Calculated properties

formula	symmetry	case	observed	method	remark	calculated band gap [eV]
Si2GeSn	Fmm2, #42	-	-	PBE0	-	1.0
Lu2AsBi	R-3m, #166	biaxial ε∥ = +2.4%, (0001) plane	-	HISS	-	0.0
Mg3ZnO4	P-6m2	+3% uniaxial strain along [11-20], other dimensions held	-	DFT-HSE06	-	4.0
Na2YBiTe4	P2/m	+1% biaxial strain in the (100) plane	-	DFT-HSE06	-	1.8
Cu2CdGeSSe3	Cm, #8	external pressure of 3 GPa	-	DFT-HSE06	-	1.2
Ba2LaRuO6	P-1, #2	biaxial ε∥ = -0.5%, (100) plane	-	vdW-DF-C09	not the ground state	0.0
Hf2AgIn	P4/mmm, #123	-	-	HISS	-	0.0
BaCa2SeO6	R-3, #148	-	-	DFT-HSE06	-	4.6
Al5Ga	Cmmm, #65	-	-	DFT-HSE06	-	0.0
BaRh2GeP	I4mm, #107	-	-	PBEsol+DMFT	-	0.0
Zn2GeSiSb4	I-4, #82	-	-	DFT-HSE06	-	0.7
Si2STeSe2	Cm, #8	-	-	r2SCAN+rVV10	-	1.7
AgPd	P3m1, #156	-	-	HSEsol+SOC	-	0.0
CuIr3	Cmmm, #65	-	-	DFT-r2SCAN	-	0.0
RbHO	Cmc21, #36	-	-	DFT-HSE06	-	5.3
PtNi	R-3m, #166	biaxial ε∥ = +1%, (11-20) plane	unstrained Pt0.5Ni0.5 (alloy, disordered fcc, Fm-3m): band gap = 0 eV (a metal, no gap)	DFT-HSE06	-	0.0
V4MoAl	P4/mmm, #123	external pressure of 2 GPa	-	DFT-HSE06	-	0.0
Tl2ZrF6	P-3m1	+2% biaxial strain in the (0001) plane	-	DFT-HSE06	-	6.1
half-Heusler TaIrSn	-	-	optical gap = 2.4 eV (diffuse reflectance)	DFT-HSE06	-	1.6
LaScPt2Zn	I-4m2, #119	in the SrScPt2Zn lattice	-	BEEF-vdW	-	0.0
GaAl4N2P3	I-4m2	+0.8% biaxial strain in the (001) plane	-	HISS+SOC	-	1.1
ZrMo2N3	R32, #155	-	-	r2SCAN+D3(BJ)-ATM	-	0.0
Rb4Br2IClF4	Amm2, #38	-	-	DFT-r2SCAN	-	2.5
YRh2NiB	P4/mmm, #123	-	-	DFT-r2SCAN	-	0.0
La2TaNb3Rh4	C222	-	-	DFT-PBEsol	-	0.0
Zn4Ag3	I4/mmm, #139	-	-	DFT-HSE06	-	0.0
chalcopyrite-type LiPN2	-	-	-	DFT-HSE06	-	5.1
GaAl3PAs3	Amm2, #38	+3% equibiaxial strain in (001), other strain components zero	-	DFT-HSE06	-	1.7
CuAgGa4As2Te4	C222, #21	-	-	HISS	-	1.1
GaAl2B2N5	Imm2, #44	external pressure of 8 GPa	-	revTPSS	-	2.6
Al2Ge2O7	C2/m	-	-	DFT-HSE06	-	5.7
Ca2InSbO6	C2/m, #12	+1.6% equibiaxial strain in (100), other strain components zero	unstrained Ca2InSbO6 (P21/c): band gap = 4.5 eV (powder, diffuse reflectance)	RS-DDH	-	4.3